Calculated properties

## monoclinic ordered Zr₀.₂₅Ti₀.₇₅O₂ (space group Cm), applied [001]–[010] shear of +3%
rigid-ion Morse (force field) results
strain energy per atom: 2.764 meV per atom
stress in shear: 2.426 GPa

## Ge-IV
DFT-LDA results
mean atomic volume: 20.7 Å^3/atom
experiment: Ge (Fd-3m): volume 22.64 Å³/atom (298 K, diffraction)

## O1-NiO2 (space group P-3m1), +0.75% biaxial strain in the (0001) plane
DFT-LDA results
minimum optical phonon frequency ω_min at the Γ point (imaginary modes negative): 504.6 1/cm

## trigonal Be₃ZnS₂Se₂ (space group P3m1)
mBJ results
directionally averaged hole effective mass (harmonic mean): 0.619 m0

## HfSiO4 (space group Cmmm), -2% biaxial strain in the (001) plane
GGA-PBE results
remark: without LO-TO splitting
highest phonon wavenumber at q = 0 (without LO–TO splitting): 874 1/cm
experiment: unstrained HfSiO4 (I41/amd): highest zone-centre phonon 1018 cm⁻¹ (Raman spectroscopy)

## L12 TiPt3 (space group Pm-3m), -0.5% biaxial strain in the (110) plane
WC results
calculated band gap Eg: 0.00 eV

## trigonal ordered Ge₀.₅SiSn₀.₅C (space group P3m1)
r2SCAN meta-GGA results
remark: doubtful: it includes the strain energy of another functional's geometry
E_f: 0.07 eV atom⁻¹

## Ga3PAs2 (space group Cc), +0.75% biaxial strain in the (010) plane
PET-OMat-S+D3(BJ) (machine-learned potential) results
strain energy per atom: 1.215 meV per atom
avg. in-plane stress (+ = tension): 1.140 GPa

## tetragonal ordered CsBr₀.₅I₀.₅ (space group P4/mmm)
GW (G0W0@PBE) results
calculated band gap Eg: 5.76 eV

## monoclinic W₂MoS₃Se₃ (space group Cm), (001) biaxial strain, ε = +1.6%
HSE06@PBE results
calculated band gap Eg: 1.37 eV

## InI, 2D sheet
DFT-LDA results
directionally averaged hole effective mass (harmonic mean): 0.225 m0

## tetragonal TiMoRu₃Co₃ (space group P4mm), under 2 GPa pressure
r2SCAN meta-GGA results
D(E) averaged from about 0.2 eV below to about 0.2 eV above EF: 1.077 states/eV per atom